Simulation summary

With r2SCAN meta-GGA, we obtain for HfSi3O8 (P2/m) a mean distance from the Hf site to its 6 nearest neighbours of 2.030 Å.
Calculations on CuSe (F-43m) with revTPSS yield a volume of 20.1 Å³/atom. In experiments on CuSe (P63/mmc), the volume is 19.31 Å³/atom (diffraction).
With GGA-PBEsol, we obtain for SiCO4 (P2_1) (+1.2% (001) biaxial strain) a volume of 10.1 Å³/atom.
With SevenNet-l3i5 (machine-learned potential), we obtain for SiGeAs2O (P2_1) (remark: doubtful: it relaxed to a cell whose proportions differ from the given one's by over 8%) a lowest optical phonon at the zone centre (negative if imaginary) of 35.00 cm⁻¹.